Calculated properties

Calculations on AgAl2LaZn (space group I-4m2) with PET-MAD-S 1.6 (machine-learned potential) yield an E_form of -0.43 eV per atom.
With HSEsol, we obtain for Al2C2NbZr3 (space group P3m1) a density of states within about 0.2 eV of the Fermi energy of 0.260 states/eV per atom.
Calculations on Zr2Al (space group I4/mmm) (on the lattice of Ti2Al) with PBEsol yield a density of states within about 0.2 eV of the Fermi energy of 0.741 states/eV per atom, an avg. Fermi velocity vF of 4.334 10⁵ m/s, an intraband plasma frequency ωp (isotropic average) of 5.305 eV, an ωp (basal plane) of 5.917 eV, an ωp ∥ c of 3.794 eV and a (ρλ)_avg over directions of 8.890 10⁻¹⁶ Ω m².
With PBEsol, we obtain for Zn2Sc2Zr (space group I4/mmm) (on the lattice of Mg2Sc2Zr) a c-axis resistivity–mean free path product of 22.27 10⁻¹⁶ Ω m².
With r2SCAN, we obtain for Ga5Al2P3Sb4 (space group R3m) an a of 4.142 Å, a lattice parameter c of 71.07 Å, a calculated density of 4.636 g/cc, a mean nearest-neighbour distance of 2.480 Å, a minimum first-shell coordination distance d_min of Ga of 2.370 Å and a longest Ga bond length in the first coordination shell of 2.654 Å.
Calculations on La2Pd2PBiO2 (space group P4mm) with PBEsol yield a minimum optical phonon frequency ω_min at the Γ point (imaginary modes negative) of 45.67 1/cm.
With PBEsol, we obtain for FrHgNaS2 (space group I-4m2) (remark: doubtful) a static k value of 15.6.
With HSE06, we obtain for Ga3Ge4InO14 (space group R-3m) a computed band gap of 2.83 eV.
In the lab, unstrained GaAs (F-43m) shows a volume of 22.59 Å³/atom (diffraction). Calculations on wurtzite gallium arsenide (+1.5% biaxial strain in the (11-20) plane) with r2SCAN+D3(BJ)-ATM yield a mean atomic volume of 23.0 Å³/atom.
Calculations on tellurium disulfide (TeS2) (space group C2) with HSE06+D3 yield a minimum optical phonon frequency ω_min at the Γ point (imaginary modes negative) of 108.5 1/cm.
With HSEsol, we obtain for CdHgMgTe3 (space group Imm2) a computed band gap of 1.34 eV.
Calculations on Ba4Se8SiSn (space group Pm) with r2SCAN yield an average Se-site bond length (first coordination sphere) of 2.393 Å.